r2SCAN predicts that D019 WIr3 (P63/mmc) (-1.6% biaxial strain in the (11-20) plane) has an average volume per atom of 14.2 A^3/atom. Measurements on unstrained WIr3 (P63/mmc) find a volume of 14.35 Å³/atom (diffraction).
HSE06 predicts that WCo4Al (F-43m) (remark: doubtful) has an average volume per atom of 13.0 A^3/atom.
PET-OMat-S (machine-learned potential) predicts that tetragonal Pb2BeSTe2 (I4/mmm) (under 4.5 GPa pressure) has an average volume per atom of 27.3 A^3/atom.
rVV10 gives CF4 phase II (+1.5% equibiaxial strain in (001)) an average volume per atom of 12.8 A^3/atom. In experiments on unstrained CF4 (C2/c), the volume is 13.32 Å³/atom (diffraction).